Computed values

| formula | symmetry | system | observed | method | lattice thermal cond. κ_latt ∥ c (T = 300 K, HSE06, Boltzmann eq.) [W/(m K)] |
|---|---|---|---|---|---|
| LiTaIrAl | #216 | temperature: 300 | - | HSE06 | 41.25 |
| NaGa3SnP4 | #156 | temperature: 300 | - | HSE06 | 1.33 |
| alpha-cesium monoantimonide | - | temperature: 300 | - | HSE06 | 0.19 |
| CdInPS | #160 | temperature: 300 | - | HSE06 | 19.76 |
| PbCu2O2 | #15 | temperature: 300 | - | HSE06 | 3.07 |
| calcium metaborate | #60 | temperature: 300 | - | HSE06 | 2.02 |
| KAuS | #37 | temperature: 300 | - | HSE06 | 0.74 |
| SrAlGeO3(BO3) | #147 | temperature: 300 | - | HSE06 | 3.09 |
| potassium tantalate | #221 | temperature: 300 | thermal conductivity = 13.1 W/(m K) (300 K) | HSE06 | 6.58 |
| RbB2PO6 | #33 | temperature: 300 | - | HSE06 | 2.93 |
| Pt2SnO6 | #12 | temperature: 300 | - | HSE06 | 26.67 |
| Ba2YGaO5 | #14 | temperature: 300 | - | HSE06 | 1.79 |
| BaCaSn2Te2O12 | P312 | temperature: 300 | - | HSE06 | 2.20 |
| Be2Ge3O8 | Pmn21 | temperature: 300 | - | HSE06 | 27.87 |
| GaSbO4 | P-421m | temperature: 300 | - | HSE06 | 26.68 |
| MgBeSiO4 | #62 | temperature: 300 | - | HSE06 | 27.09 |